First-principles data

trigonal LiMgZrN$_{2}$ in P3m1
functional: r2SCAN meta-GGA
net magnetization: 0.00 Bohr magnetons per atom

LiNO3 in R-3c
functional: HSE06 hybrid DFT
cell volume per atom: 9.7 A^3/atom

YGaI6 in R3
functional: r2SCAN+rVV10
cell volume per atom: 39.0 A^3/atom

orthorhombic BeIn$_{2}$S$_{4}$ in Pnma
functional: r2SCANh
calculated minimum direct band gap: 2.28 eV
ρ$_{calc}$: 4.29 g/cm³

monoclinic NaCuFeF$_{6}$ in C2
functional: r2SCAN meta-GGA
net magnetization: 0.44 Bohr magnetons per atom

rhombohedral Tm$_{2}$Yb$_{5}$O$_{8}$ in R$\bar{3}$m
functional: r2SCAN meta-GGA
ρ$_{calc}$: 10.98 g/cm³
E$_{hull}$ (compound itself excluded from the hull): 51 meV per atom

orthorhombic LiRu$_{4}$ZnP$_{4}$ in Cmmm
functional: r2SCAN meta-GGA
net magnetization: 0.00 Bohr magnetons per atom

orthorhombic Ba(OH)$_{2}$·H$_{2}$O in Pmn2$_{1}$
functional: r2SCAN+rVV10
calculated bandgap: 5.26 eV

Na2ZnS2 in Ibam
functional: HSE06 hybrid DFT
calculated bandgap: 3.63 eV

rhombohedral BaCoO$_{3}$ in R$\bar{3}$m
functional: r2SCAN meta-GGA
largest atom-resolved magnetic moment: 0.72 μB
spontaneous magnetization: 0.19 T
magnitude of the spin polarization at the Fermi level: 100 %
energy by which FM order is favored over the best competing order: 7 meV per magnetic atom
lab value: BaCoO3 (hexagonal, chains of face-sharing CoO6 octahedra, P63/mmc): ordered moment 0.53 μB (for Co, neutron powder diffraction)

scheelite-type KReO$_{4}$
functional: HSE06 hybrid DFT
calculated minimum direct band gap: 5.62 eV

PbPdF6 in R-3
functional: DFT (PBE)
formation energy: -1.59 eV atom⁻¹

tetragonal CsCu$_{2}$AsO$_{4}$ in I4/mcm
functional: HSE06 hybrid DFT
calculated bandgap: 3.14 eV

monoclinic CaAl$_{2}$O$_{4}$ in P2$_{1}$/m
functional: r2SCAN meta-GGA
bulk elastic modulus: 156 GPa

orthorhombic Li$_{2}$PdO$_{2}$ in Immm
functional: HSE06 hybrid DFT
calculated bandgap: 3.25 eV

monoclinic Re$_{3}$B in C2/m, no spin
functional: r2SCAN meta-GGA
bulk elastic modulus: 382 GPa
lab value: Re3B (Cmcm): bulk modulus 393 GPa (synchrotron X-ray diffraction under pressure)

CaMgCu2As2 in P21/m
functional: r2SCAN meta-GGA
net magnetization: 0.00 Bohr magnetons per atom

tetragonal CsIO$_{4}$ in I4$_{1}$/a
functional: r2SCAN meta-GGA
ε$_{elec}$ from r2SCAN: 2.55

Cu4TiS4 in I-42m
functional: HSEsol
formation energy: -0.69 eV atom⁻¹

Ni2FeSbO6 in R3
functional: r2SCAN+U
E$_{hull}$ (compound itself excluded from the hull): 32 meV per atom

L10 FePd
functional: r2SCAN meta-GGA
ρ$_{calc}$: 9.84 g/cm³
E$_{hull}$ (compound itself excluded from the hull): 3 meV per atom
cohesive energy per atom: 4.50 eV atom⁻¹
DOS at the Fermi level: 0.61 per eV per atom

Be2Al2O5 in C2221
functional: r2SCAN meta-GGA
ρ$_{calc}$: 3.53 g/cm³
cohesive energy per atom: 6.25 eV atom⁻¹

La2MgMnNi8 in I-42d
functional: r2SCAN meta-GGA
ρ$_{calc}$: 7.83 g/cm³
E$_{hull}$ (compound itself excluded from the hull): 39 meV per atom
cohesive energy per atom: 4.39 eV atom⁻¹
DOS at the Fermi level: 0.71 per eV per atom

tetragonal Li$_{3}$AsSe$_{4}$ in I$\bar{4}$2m
functional: HSE06 hybrid DFT
formation energy: -0.82 eV atom⁻¹